First-principles data

We ran WC on CsLiGeF6 (P312) and found that its E$_{form}$ is -2.8 eV atom⁻¹. We ran DFT (PBEsol) on Cu$_{7}$Ir (Fm-3m, #225) and found that its incompressibility is 193 GPa. We ran DFT (PBEsol) on NiLaCa$_{2}$Sr (P4/mmm, #123) and found that its ρ$_{0λ}$ within the basal plane is 31.68 10⁻¹⁶ Ω m², its ρ$_{0λ}$ along c is 20.60 10⁻¹⁶ Ω m², its Poisson's ratio ν$_{H}$ in the Hill approximation is 0.251, its polycrystalline longitudinal sound velocity is 3.861 km/s, its shear sound speed (polycrystalline) is 2.226 km/s and its Debye temperature (elastic) is 225.7 K. We ran r2SCAN meta-GGA on stannite-type copper zinc tin selenide (-1.6% uniaxial strain along [110]) and found that its V/N is 23 Å³/atom. When unstrained Cu2ZnSnSe4 (I-42m) is measured, the volume is 22.93 Å³/atom (diffraction). When AlGa$_{2}$InO$_{6}$ (R-3, #148) is calculated with r2SCAN meta-GGA, the electron effective mass m* is 0.29 m₀. We ran SCAN on WSe2 (P42/mnm) (remark: doubtful: it includes the strain energy of another functional's geometry) and found that its E$_{form}$ is 0.0 eV atom⁻¹. When WSe2 (P63/mmc) is measured, the formation enthalpy is -185.5 kJ/mol, or -0.6409 eV/atom (powder, 298.15 K, fluorine combustion calorimetry). When BiTiLaO$_{6}$ (P312, #149) is calculated with MACE-MPA-0 (machine-learned potential), the E$_{form}$ is -2.5 eV atom⁻¹. We ran HSE12s on Rh2ZnAl (P4/mmm) and found that its theoretical E$_{gap}$ is 0.0 eV.